Computed values

HSE06 gives ZrTi2Se6 (C2/m) a calculated energy band gap of 0.24 eV.
HSE06 predicts that Sc₃MnC₄ (Immm) has a calculated energy band gap of 0.00 eV.
HSE06 predicts that CsCu₃TiSe₄ (P2₁/m) has a calculated energy band gap of 2.12 eV.
HSE06 predicts that CoInCr₄Se₈ (F4̄3m) has a calculated energy band gap of 0.00 eV.
r2SCAN predicts that Ti₂RuS₄ (C2/m) has a calculated energy band gap of 0.00 eV.
HSE06 predicts that CaSn₂S₅ (Pmmn) has a calculated energy band gap of 2.20 eV.
HSE06 gives KZrF₅·H₂O (P2₁/c) a calculated energy band gap of 8.27 eV.
In the lab, Mn2Ga2S5 (P-3m1) shows a band gap of 1.58 eV (powder, diffuse reflectance). HSE06 gives Mn₂Ga₂S₅ (P3̄m1) a calculated energy band gap of 1.54 eV.
HSE06 predicts that BaNb₂O₄ (Pbcm) has a calculated energy band gap of 1.46 eV.
r2SCAN predicts that LaRh₆Bi₄ (P6̄m2) has a calculated energy band gap of 0.00 eV.
HSE06 predicts that C₁₁H₁₀Br₂N₄ (C2/c) has a calculated energy band gap of 3.81 eV.
r2SCAN gives CaIrGe₂Si (I4mm) a calculated energy band gap of 0.00 eV.
HSE06 gives Tl₂HfO₃ (P2₁/m) a calculated energy band gap of 2.04 eV.
r2SCAN predicts that Mg₁₄CuGa (P6̄m2) has a calculated energy band gap of 0.00 eV.
HSE06 predicts that Tl2ThPuSe4 (P2/m) has a calculated energy band gap of 0.33 eV.
HSE06 predicts that melilite-type Ca₂ZnGe₂O₇ has a calculated energy band gap of 4.91 eV.